DFT results

PET-OMat-S (machine-learned potential) predicts that Hf2NbCN2 (P-3m1) has a formation energy per atom of -1.29 eV atom⁻¹.

MACE-MPA-0 (machine-learned potential) predicts that WMoN (No. 109) has a formation energy per atom of -0.20 eV atom⁻¹.

PBEsol gives Al2PN (No. 115) a formation energy per atom of -0.75 eV atom⁻¹.

r2SCAN gives RuCuTi2 (No. 123) a formation energy per atom of -0.44 eV atom⁻¹.

r2SCAN gives ordered Sn0.5Ge0.5O2 (No. 65) a formation energy per atom of -1.86 eV atom⁻¹.

LDA gives NaP3 (No. 166) a formation energy per atom of 0.35 eV atom⁻¹.

PET-OMat-S (machine-learned potential) predicts that ordered In0.75Ga0.25N (No. 166) has a formation energy per atom of 0.22 eV atom⁻¹.

PBE gives ZrIn3N4 (No. 221) a formation energy per atom of -0.06 eV atom⁻¹.

r2SCAN predicts that HfZrTiN3 (I4mm) has a formation energy per atom of -1.90 eV atom⁻¹.

r2SCAN+rVV10 gives B2AlP2As (No. 156) (remark: doubtful: it includes the strain energy of another functional's geometry) a formation energy per atom of -0.15 eV atom⁻¹.

PBEsol gives TiZr2N3 (No. 164) a formation energy per atom of -1.89 eV atom⁻¹.

PBEsol gives Ti2AlCu (No. 99) a formation energy per atom of -0.24 eV atom⁻¹.

PBEsol gives TiTaVC2 (No. 160) a formation energy per atom of -0.66 eV atom⁻¹.

SCAN predicts that cubic lanthanum(III) hydride has a formation energy per atom of -0.70 eV atom⁻¹.

PBEsol predicts that D022 TaNi3 (No. 139) has a formation energy per atom of -0.39 eV atom⁻¹.

LDA predicts that Li2AgGe (F-43m) has a formation energy per atom of -0.38 eV atom⁻¹.

PET-OMAD-S (machine-learned potential) gives TiTa2NbN4 (No. 119) a formation energy per atom of -1.35 eV atom⁻¹.

MACE-MPA-0 (machine-learned potential) predicts that Ag2Sn (No. 166) has a formation energy per atom of 0.06 eV atom⁻¹.

PET-MAD-S 1.6 (machine-learned potential) gives RuWMo2 (Fm-3m) a formation energy per atom of 0.19 eV atom⁻¹.

PBEsol predicts that cooperite (platinum monosulfide) has a formation energy per atom of -0.47 eV atom⁻¹. Measurements on it find a formation enthalpy of -19.7 kcal/mol (298 K).

PBEsol predicts that KCdP (P4/nmm) has a formation energy per atom of -0.35 eV atom⁻¹.

PBEsol predicts that rutile-type osmium(IV) oxide (remark: doubtful) has a formation energy per atom of -0.97 eV atom⁻¹. Experiment gives it a formation enthalpy of -295.8 kJ/mol (298.15 K, solid-electrolyte emf with DSC heat capacity).

rSCAN predicts that TiWN2 (No. 187) has a formation energy per atom of -1.20 eV atom⁻¹.

PBEsol predicts that α-gallium(III) nitride has a formation energy per atom of -0.61 eV atom⁻¹. Experimentally, it has a formation enthalpy of -37.7 kcal/mol (N2 equilibrium pressure).

RPBE+D3 gives SrSnP (P4/nmm) a formation energy per atom of -0.76 eV atom⁻¹.

PBEsol gives Pb2SnS2Se (No. 139) a formation energy per atom of -0.51 eV atom⁻¹.

PET-OMAD-S (machine-learned potential) gives ordered Ga0.5Al0.5As (No. 166) a formation energy per atom of -0.13 eV atom⁻¹.

LDA predicts that YAlN2 (No. 156) has a formation energy per atom of -1.52 eV atom⁻¹.

PBE predicts that MgZn2SSe2 (No. 119) has a formation energy per atom of -0.91 eV atom⁻¹.

PBEsol gives TaRuAl2 (No. 119) a formation energy per atom of -0.32 eV atom⁻¹.

PBEsol gives LiCu2Ge (No. 225) a formation energy per atom of -0.20 eV atom⁻¹.

r2SCAN+SOC predicts that ReC2 (No. 194) (remark: doubtful: it includes the strain energy of another functional's geometry) has a formation energy per atom of 1.41 eV atom⁻¹.